First-principles data

GGA-PBEsol gives Cs2 F6 Ti1 in #164 a volume of 18.1 Å³/atom. Measurements on it find a volume of 18.59 Å³/atom (295 K, diffraction).